First-principles data

rhombohedral barium titanium oxide (space group R3m, No. 160), iron at the titanium position (Fe_Ti), 1 in 7 / DFT (PBE) / total spin magnetic moment of the cell 4 μB / largest atomic spin magnetic moment 2.909 μB
SnGeO4 (space group I-4m2), (100) surface, 3.9 Å film / HSE06@PBE / calculated energy gap 4.0 eV
Ir1 Ru1 Si4 (space group P4/mmm, No. 123) / DFT (PBE) / lattice constant a 3.922 Å / cell length c 6.011 Å
C (carbon), substitutional boron atom (B_C) in a sheet, under +2% of biaxial strain in its plane, 3.12% B / hybrid DFT (HSE06) / calculated electronic gap between occupied and empty levels 0.000 eV
MoWS6 (space group P4cc) / DFT-LDA (remark: doubtful: it includes the strain energy of another functional's geometry) / mixing enthalpy with respect to P4/ncc WS3 and P4/ncc MoS3 -0.422 meV per atom
paratellurite (tellurium(IV) oxide) / DFT (PBEsol) / lattice constant a 4.821 Å / cell length c 7.446 Å / density ρ 6.126 g cm⁻³ / mean nearest-neighbour (NN) spacing 1.918 Å / shortest interatomic distance 1.918 Å; vs experimental value: a = 4.81, c = 7.613 Å (paratellurite, tetragonal), density = 6.043 g/cm³ (paratellurite, from unit cell)
half-Heusler LuNiSb / DFT (PBEsol) (remark: doubtful: the gap is so narrow that the bands may be inverted) / reciprocal of the direction-averaged inverse hole effective mass 0.240 m₀; vs experimental value: hole mass = 1.2 m_e (300 K, density-of-states mass)
Sb4S3Te3, neutral S-on-Te antisite (site 1 of 3) in a sheet, 20-atom cell / DFT (PBE) (remark: doubtful) / ionization potential (IP) 5.1 eV
TaMoS2Se2 (space group P3m1), Sb substituting for Ta, 1 in 4 / DFT-LDA / average DOS within approximately ±0.4 eV of the Fermi level 0.251 states/eV per atom
Fe2AlO4 spinel (space group Fd-3m), Pb substituting for Al, 1 in 4 / DFT (PBEsol) / lattice constant a 8.406 Å / ⟨d_NN⟩ (dopant site, 4-fold coordination) 2.140 Å / relative change in volume per atom 5.434 %
L12 AlFe3, (1 1 1) surface plane, 4.2 Å film / DFT-LDA / average DOS within approximately ±0.2 eV of the Fermi level 1.106 states/eV per atom / spin polarization near E_F -66.65 % / largest atomic spin magnetic moment 2.546 μB
Ge1 Hf1 O8 Ti1 Zr1 (space group Pmmm, No. 47) / mBJ / electron effective mass m* 0.56 m₀
Ta2Mo (space group Fmmm) / EAM (force field) / min. optical phonon freq. at Γ (imag. as negative) 73.29 cm^-1
rock-salt CsCl (space group Fm-3m), (001) surface, 6.9 Å film / r2SCAN+D3(BJ) / ionization potential (IP) 6.0 eV; vs experimental value: CsCl (Pm-3m): ionisation energy = 7.71 eV (photoelectric threshold)
khatyrkite (Al2Cu) / DFT (PBE) / E_f -0.2 eV atom⁻¹; vs experimental value: formation enthalpy = -9.75 kcal/mol, or -0.141 eV/atom (298 K)
Al2 Mn1 Ni1 (space group P4/mmm, No. 123), (1 1 0) surface plane, 9.9 Å film / DFT (r2SCAN) / calculated energy gap 0.0 eV
Bi2 Pb3 Sb4 Te12, 2D sheet / hybrid DFT (HSE06) / conduction band minimum below the vacuum level 4.3 eV
O6 Sn1 Sr2 Ti1 (space group I4/m, No. 87), (1 0 0) surface plane, 11.2 Å film / DFT (PBEsol) / mean nearest-neighbour (NN) spacing 2.044 Å / distance between the top and bottom atomic planes of the slab 10.60 Å / shortest interatomic distance 1.753 Å
1T-chromium ditelluride (space group P-3m1, No. 164), 2D sheet, 3 layers / r2SCAN+rVV10 / average DOS within approximately ±0.2 eV of the Fermi level 0.453 states/eV per atom / spin polarization near E_F 37.39 % / largest atomic spin magnetic moment 2.966 μB
Al3 Ga1 N4 (space group Pmc21, No. 26), neutral hydrogen interstitial (H_i), 32-atom cell / r2SCAN+rVV10 / calculated largest spacing between adjacent energy levels near the Fermi level 2.716 eV / calculated electronic gap between occupied and empty levels 0.122 eV; vs experimental value: Al0.75Ga0.25N (alloy, wurtzite, P63mc): band gap = 5.25 eV (film, 300 K, deep-UV photoluminescence)
Ba2 O6 Pb1 Ti1 (space group Cm, No. 8), neutral interstitial oxygen (O_i), 30-atom cell / hybrid DFT (HSE06) / calculated electronic gap between occupied and empty levels 1.459 eV
zinc-blende gallium monophosphide, arsenic at the phosphorus position (As_P), 1 in 16 / PET-OMat-S (machine-learned potential) / energy of substitution 0.2 eV
MgCdZn2O4 (space group P3m1), N substituting for O (next to 4 Zn), 1 in 16 / SevenNet-0 (machine-learned potential) / energy of substitution 4.2 eV
Ag1 Cu1 In2 Te4 (space group I-4, No. 82), titanium at the indium position (Ti_In) (site 1 of 2), 1 in 8 / DFT (PBEsol) / lattice constant a 6.293 Å / cell length c 12.56 Å / ⟨d_NN⟩ (dopant site, 4-fold coordination) 2.672 Å / relative change in volume per atom -0.867 %